First-principles data

Crystal & Symmetry & Case & Theory & Remark & Result & lab value \\
\hline
ZrS3 & Cmcm & - & HSE06+D3 & - & computed minimum direct band gap 1.874 eV; mh* (harmonic average over directions) 0.859 m₀ & ZrS3 (P21/m): hole mass 0.87 m_e (along b, nano-ARPES); ZrS3 (ZrSe3 type, P21/m): smallest direct gap 2.57 eV (single crystal, E perpendicular to b, optical absorption) \\
MgZn4S3Se2 & I-4m2 & fixed CdZn4S3Se2 cell & r2SCAN & - & computed minimum direct band gap 2.461 eV & - \\
Mg2CdBN3 & P63/mmc & - & r2SCAN & doubtful: the gap is so narrow that the bands may be crossed or inverted & computed minimum direct band gap 0.078 eV & - \\
KSbI4 & C2/m & - & TASK & - & computed minimum direct band gap 2.272 eV & - \\
Ge2Sb4SeTe7 & Pm & [010]–[001] shear strain: +3.38% & HSE06 & - & computed minimum direct band gap 0.389 eV & - \\
BiOI & - & 2D slab, biaxial in-plane strain ε = +2.25% & HSE06@PBE & - & computed minimum direct band gap 2.492 eV & - \\
Hf2Pt2S3Se5 & P3m1 & - & HSE06+D3 & - & computed minimum direct band gap 1.644 eV & - \\
SnO & Pca21 & +1.5% uniaxial strain along [100] & DSH & - & computed minimum direct band gap 2.920 eV; median optical transition energy 5.371 eV & unstrained SnO (P4/nmm): smallest direct gap 2.27 eV \\
Rb2Na2Li2SbP & Pm & - & LDA & - & computed minimum direct band gap 0.743 eV & - \\
Cs2ScBr5 & P4/mmm & - & HSE12s & - & computed minimum direct band gap 4.415 eV & - \\
C10H8Br2F2N2Pd & P-1 & - & HSE06 & - & computed minimum direct band gap 3.788 eV & - \\
chalcopyrite AgGaSe2 & I-42d & [110]–[001] shear strain: +2.25% & HSE06 & - & computed minimum direct band gap 1.411 eV; mh* (harmonic average over directions) 0.310 m₀; E_strained − E_unstrained 1.014 meV atom⁻¹; τ 0.570 GPa & unstrained AgGaSe2 (I-42d): band gap 1.77 eV (optical transmission edge) \\
Rb2AgAsF6 & Fm-3m & - & HSE06 & - & computed minimum direct band gap 4.693 eV & - \\
Al4SiC4 & P63mc & - & CAM-B3LYP & - & computed minimum direct band gap 5.920 eV & smallest direct gap 3.2 eV (hexagonal wurtzite-type Al4SiC4, phase modulated spectroscopic ellipsometry) \\
PbCd2Se3 & C2/c & - & r2SCAN-L & - & computed minimum direct band gap 1.051 eV & - \\
C14H10N4O4 & P-1 & at 1 GPa & HISS & - & computed minimum direct band gap 4.866 eV & - \\